DFT results

Q: What does mBEEF give for C54 TiGe2 in Fddd (+0.5% biaxial strain in the (010) plane)?
A: The density of states within about 0.2 eV of the Fermi level is 0.352 states/eV per atom.

Q: What does DFT-LDA give for Cu8 V1 in I4/mmm?
A: The density of states within about 0.2 eV of the Fermi level is 0.718 states/eV per atom, the spin polarisation near the Fermi level is 37.68 % and the largest spin moment on one atom is 1.876 μB.

Q: What does GGA-PBEsol give for Li3 Zn1 in Fm-3m?
A: The density of states within about 0.2 eV of the Fermi level is 0.455 states/eV per atom, the mean Fermi velocity is 7.425 10⁵ m/s, the shear modulus (Hill average) is 9.38 GPa, the Young's modulus (Hill average) is 25.04 GPa, the elastic constant C11 is 28.07 GPa and the elastic constant C12 is 23.77 GPa.

Q: What does AM05 give for Ti3SnO in Pm-3m?
A: The density of states within about 0.2 eV of the Fermi level is 1.349 states/eV per atom, the spin polarisation near the Fermi level is 4.72 % and the largest spin moment on one atom is 0.462 μB.

Q: What does OFR2 give for Y3GaSe2 in Immm?
A: The density of states within about 0.2 eV of the Fermi level is 0.225 states/eV per atom.

Task: estimate the LDA (VWN) result for Mg2GaN in R-3m.
Answer: density of states within about 0.2 eV of the Fermi level 0.266 states/eV per atom and mean Fermi velocity 5.868 10⁵ m/s

Q: What does GGA-PBEsol give for Fe7 Mn1 in I4/mmm?
A: The density of states within about 0.2 eV of the Fermi level is 0.986 states/eV per atom, the spin polarisation near the Fermi level is 43.21 % and the largest spin moment on one atom is 2.253 μB.

Task: estimate the MS0 result for Ag1 Pt2 Ru3 in Cm (ε_biax = +1% in the (001) plane).
Answer: density of states within about 0.2 eV of the Fermi level 1.097 states/eV per atom

Q: What does r²SCAN give for Mg4 Sn3 in Immm (strained +5.4% in shear between [100] and [010])?
A: The density of states within about 0.2 eV of the Fermi level is 0.370 states/eV per atom, the energy relative to the unstrained cell is 2.696 meV/atom and the shear stress is 0.672 GPa.

Q: What does HSE give for Pd1 Sb3 Sc2 in P-4m2 (remark: doubtful)?
A: The density of states within about 0.2 eV of the Fermi level is 0.419 states/eV per atom.

Q: What does r²SCAN give for Cu1 Hf1 In1 Pd1 in F-43m?
A: The density of states within about 0.2 eV of the Fermi level is 0.361 states/eV per atom, the mean Fermi velocity is 5.427 10⁵ m/s, the shear modulus (Hill average) is 43.91 GPa, the Young's modulus (Hill average) is 120.2 GPa, the elastic constant C11 is 175.8 GPa and the elastic constant C12 is 139.7 GPa.

Task: estimate the HSE result for Sc2CoGa in P4/mmm.
Answer: density of states within about 0.2 eV of the Fermi level 0.309 states/eV per atom, spin polarisation near the Fermi level 5.53 % and largest spin moment on one atom 1.762 μB

Task: estimate the OFR2 result for Mn4Co3Pt in P4/mmm.
Answer: density of states within about 0.2 eV of the Fermi level 0.655 states/eV per atom, spin polarisation near the Fermi level 91.37 % and largest spin moment on one atom 3.438 μB

Q: What does r²SCAN give for BaRu2SbP in I4mm?
A: The density of states within about 0.2 eV of the Fermi level is 0.398 states/eV per atom, the shear modulus (Hill average) is 39.39 GPa, the Young's modulus (Hill average) is 101.2 GPa, the elastic constant C11 is 159.9 GPa, the elastic constant C12 is 74.57 GPa and the elastic constant C13 is 56.61 GPa.

Q: What does r²SCAN+rVV10 give for Ni3AuO in Pm-3m?
A: The density of states within about 0.2 eV of the Fermi level is 1.087 states/eV per atom.

Q: What does r²SCAN give for γ′-TiCo3 (ε_biax = +1.5% in the (110) plane) (remark: doubtful)?
A: The density of states within about 0.2 eV of the Fermi level is 0.834 states/eV per atom, the mean Fermi velocity is 2.748 10⁵ m/s, the spin polarisation near the Fermi level is -92.42 %, the largest spin moment on one atom is 1.328 μB, the energy relative to the unstrained cell is 5.414 meV/atom and the mean in-plane stress, positive in tension is 5.301 GPa.

Task: estimate the vdW-DF3-opt2 result for Al3 Nb4 in I4/mmm.
Answer: density of states within about 0.2 eV of the Fermi level 0.976 states/eV per atom

Q: What does GGA-PBEsol give for SrFeSn2Ge in I4mm?
A: The density of states within about 0.2 eV of the Fermi level is 0.808 states/eV per atom, the spin polarisation near the Fermi level is -29.01 %, the shear modulus (Hill average) is 25.74 GPa, the Young's modulus (Hill average) is 68.15 GPa, the elastic constant C11 is 89.68 GPa and the elastic constant C12 is 49.12 GPa.

Task: estimate the GGA-PBEsol result for Au6ZnGa in Cmmm.
Answer: density of states within about 0.2 eV of the Fermi level 0.290 states/eV per atom

Q: What does PBEsol+SOC give for FeAlSn in I4mm?
A: The density of states within about 0.2 eV of the Fermi level is 0.227 states/eV per atom, the largest spin moment on one atom is 1.172 μB and the largest orbital moment on one atom, in size is 0.042 μB.

Q: What does HSE give for AgNi2AlTe4 in I-42m (on the lattice of AgZn2AlTe4)?
A: The density of states within about 0.2 eV of the Fermi level is 0.525 states/eV per atom.

Q: What does GGA-PBEsol give for molybdenum sesquioxide (Mo2O3) in R-3c (-2% [11-20] uniaxial strain)?
A: The density of states within about 0.2 eV of the Fermi level is 0.145 states/eV per atom, the energy relative to the unstrained cell is 4.408 meV/atom and the uniaxial stress, positive in tension is -6.508 GPa.

Q: What does r²SCAN+rVV10 give for Ag1 Au3 Cr2 Ni2 in Fmmm (lattice fixed to that of Cr2Pd2AgAu3)?
A: The density of states within about 0.2 eV of the Fermi level is 0.715 states/eV per atom, the spin polarisation near the Fermi level is 46.23 % and the largest spin moment on one atom is 3.820 μB.

Q: What does OFR2 give for trimanganese dinitride (Mn3N2) in I4/mmm (ε_biax = +1% in the (001) plane) (remark: not the ground state)?
A: The density of states within about 0.2 eV of the Fermi level is 0.688 states/eV per atom, the spin polarisation near the Fermi level is -37.41 % and the largest spin moment on one atom is 2.838 μB.
Experimentally, unstrained Mn3N2 (I4/mmm) has an ordered moment of 3.4 μB (for Mn, 11 K, neutron powder diffraction).